DFT results

Ru2IrNb3 in P4/mmm, No. 123
functional: PBEsol
DOS within ~0.2 eV of EF: 0.878 states/eV per atom
Hill-averaged shear modulus GH: 74.78 GPa
Young's modulus E in the Hill approximation: 204.4 GPa
elastic stiffness constant C11: 377.0 GPa
elastic stiffness constant C12: 149.4 GPa
elastic stiffness constant C13: 220.1 GPa

Tl2NaKBr4 in P2/m, No. 10
functional: r2SCAN
formation energy per atom: -1.51 eV per atom

GaIn3AsSb3 in Pm, No. 6
functional: LDA
calculated band gap: 0.00 eV

ε-FeSi in P213
functional: r2SCAN
calculated direct band gap: 0.345 eV
measured: smallest direct gap = 0.08 eV (single crystal, 4.2 K, infrared reflectivity and THz spectroscopy)